Simulation summary

* TiOBr in Pmmn: r2SCAN lattice constant a 3.504 Å, unit-cell edge length b 3.772 Å, c-axis length 8.800 Å; vs experiment: a = 3.487, b = 3.787, c = 8.529 Å (diffraction, on the paper's own axes)
* B2 Co3 Lu1 in P6/mmm: revPBE volume 10.8 A^3/atom; vs experiment: volume 10.77 Å³/atom (diffraction)
* chalcopyrite CdSiP2: SCAN volume 21.0 A^3/atom
* cubic Laves phase LaRu2: SCAN spin moment per La atom 0.02 μ_B, spin moment per Ru atom 0.17 μ_B
* cubic Sc2O3 in Ia-3: PET-MAD, Reuss's bound at 300 K, on a structure that the potential relaxed and DFT didn't compression modulus 164 GPa; vs experiment: bulk modulus 154 GPa
* Cu2SnS3 in Cc: r2SCAN lattice constant a 6.643 Å, unit-cell edge length b 11.510 Å; vs experiment: a = 6.653, b = 11.537, c = 6.665 Å (single crystal, single-crystal X-ray diffraction, on the paper's own axes)
* tetragonal CsO2: HSEsol theoretical E_g 2.09 eV
* zircon-type ScPO4 in I41/amd: r2SCAN+D4 volume 10.4 A^3/atom; vs experiment: volume 10.43 Å³/atom (diffraction)
* zinc-blende BeTe, on the r2SCAN structure: r2SCAN with independent particles and r2SCAN's gap, at 589 nm refractive index (RI) 2.84, birefringence magnitude 0.000; vs experiment: refractive index 2.65 (at 589 nm)
* O3 Sr1 Zr1 in Pnma: B3LYP ΔH_f -3.61 eV/atom; vs experiment: formation enthalpy -1778.2 kJ/mol (298 K)
* O13 V6 in C2/m: PBE compression modulus 161 GPa
* Cl3 V1 in R-3: r2SCANh (remark: in its own antiferromagnetic order) net magnetization 0.00 Bohr magnetons per atom